Simulation summary

## orthorhombic IrFeZr (Imma)
DFT (r2SCAN) results
rigidity modulus: 90 GPa
Young's modulus E: 235 GPa

## CuBeGaSe3 (C2221), (310) surface, slab: large
the study of adsorption in HSE06+D4 (starting from r2SCAN's structures) results
remark: at this coverage
adsorption energy ΔE_H calculated with HSE06+D4: 0.69 eV

## gamma-Nb₄N₃, As at infinite dilution
DFT (r2SCAN) results
solution enthalpy ΔH_sol of arsenic: 1.71 eV
enthalpy of solution of As at saturation: 2.81 eV
lattice volume change per dissolved arsenic atom: 7.0 Å³

## clinopyroxene MgGeO₃ (C2/c)
r2SCAN (on a learned potential's structures, which DFT didn't relax again where its forces were small, with any size correction from that potential's own relaxations) results
E_m (Cu_i, lowest-barrier path): 1.335 eV

## trigonal Al₂GdSi₂ (101̄1) surface (P3̄m1)
DFT (r2SCAN) results
work function Φ: 3.48 eV

## tetragonal BiNd₂O (P4/nmm)
DFT (r2SCAN) results
elongation ratio of the Wulff shape: 1
flatness of the equilibrium crystal shape: 1.279
Wulff area fraction of the main facet family: 34 %
surface energy weighted by Wulff facet area fractions: 0.78 J m-2
E_form (5 nm NP): -1.967 eV/atom
equilibrium crystal shape (ECS) sphericity Ψ: 0.91

## SnCoNb half-Heusler
r2SCAN+rVV10 results
rigidity modulus: 88 GPa
Young's modulus E: 225 GPa

## MgV3O9 (C2/c)
DFT (r2SCAN) results
remark: the magnetic order is undecided
net magnetization: 0.08 Bohr magnetons per atom

## La16RuPd31B32C16 (I-42m)
r2SCAN, from the elastic constants results
polycrystalline longitudinal sound velocity: 5.56 km/s
S-wave velocity V_S of the polycrystalline aggregate: 2.72 km/s
elastic Debye temperature: 382 K

## tetragonal Y₁₀C₃Bi₄ (I4/mmm)
DFT (r2SCAN) results
atomic volume: 24.9 Å^3/atom

## rhombohedral ScCu₁₆Gd₁₅O₄₈ (R3)
hybrid DFT (HSE06) results
remark: the magnetic order is undecided
net magnetization: 0.09 Bohr magnetons per atom

## hexagonal NbBaS₃ (P6₃/mmc)
DFT (r2SCAN) results
E_f: -1.75 eV/atom

## orthorhombic CuYSrS₃ (0 1 2) surface (Pnma)
DFT (r2SCAN) results
E_surf: 0.71 J m-2

## triclinic Li₃Al₄O₈H (P1), spin-unpolarized
DFT (r2SCAN) results
ρ: 2.55 g cm⁻³
cohesive energy: 5.55 eV/atom

## tetragonal BiHg₈ (1 1 0) surface (I4/mmm)
DFT (r2SCAN) results
remark: perhaps lowered by a distortion
E_surf: 0.22 J m-2

## triclinic Ti₃O₁₆C₅ (P1)
r2SCANh results
atomic volume: 11.4 Å^3/atom

## orthorhombic SnAg₅Mg₂ (0 3 1) surface (Pbam)
DFT (r2SCAN) results
E_surf: 0.79 J m-2

## dolomite-type MgCdC₂O₆
hybrid DFT (HSE06) results
computed lowest direct bandgap: 6.60 eV

## Mn2B3 (Cmcm)
r2SCAN+rVV10 results
elongation ratio of the Wulff shape: 1.08
flatness of the equilibrium crystal shape: 1.06
surface energy weighted by Wulff facet area fractions: 2.39 J m-2
E_form (5 nm NP): -0.218 eV/atom
equilibrium crystal shape (ECS) sphericity Ψ: 0.91

## cubic Ni₃Zr₃Sb₄ (I4̄3d)
HSE06+D3 results
atomic volume: 17.6 Å^3/atom
observed: volume = 18.60 Å³/atom (295 K, diffraction)

## Be2GeO4 (R-3), neutral O vacancy
DFT (r2SCAN) results
change in total supercell magnetisation on introducing a vacancy: 0.00 μ_B

## monoclinic ZrTlF₅ (P2₁/c)
DFT (r2SCAN) results
static dielectric constant for point-charge screening: 20.2

## ScHf4N6 (C2/m)
DFT (r2SCAN) results
atomic volume: 12.4 Å^3/atom

## monoclinic V₁₀BaO₁₇ (C2/c)
r2SCAN+U results
remark: the magnetic order is undecided
net magnetization: 0.36 Bohr magnetons per atom

## hexagonal Cu₂Ni₃La (P6/mmm)
DFT (PBEsol) results
bulk modulus B_0: 142 GPa

## Ti3V3Ge5 (C2/m), (100) surface
PET-MAD, on structures that it relaxed and DFT didn't results
remark: on (100), next to Ti
dissociation barrier of adsorbed H₂O (MLIP, on MLIP-relaxed structures): 0.86 eV
H₂O dissociation TS energy from a machine-learning potential on structures it optimized: -0.337 eV

## Zn₂SiO₄ phase II (1 1 0) surface, atoms: as cut
DFT (r2SCAN) results
semilocal IP: 8.51 eV
electron affinity (semilocal DFT): 5.11 eV

## tetragonal CrBe₇Ag₁₆Ge₈S₃₂ (I4̄)
r2SCANh results
ρ: 4.48 g cm⁻³
energy above the convex hull of competing phases: 17 meV per atom

## triclinic Ti₂ZrO₆ (P1)
hybrid DFT (HSE06) results
atomic volume: 10.8 Å^3/atom

## orthorhombic La₅Sb₄I (Immm)
r2SCAN+rVV10 results
computed band gap: 0.00 eV

## triclinic K₂Si₄O₉ (P1̄)
hybrid DFT (HSE06) results
computed band gap: 6.19 eV

## monoclinic Ti₆BN₃ (P2₁/m)
DFT (r2SCAN) results
net magnetization: 0.00 Bohr magnetons per atom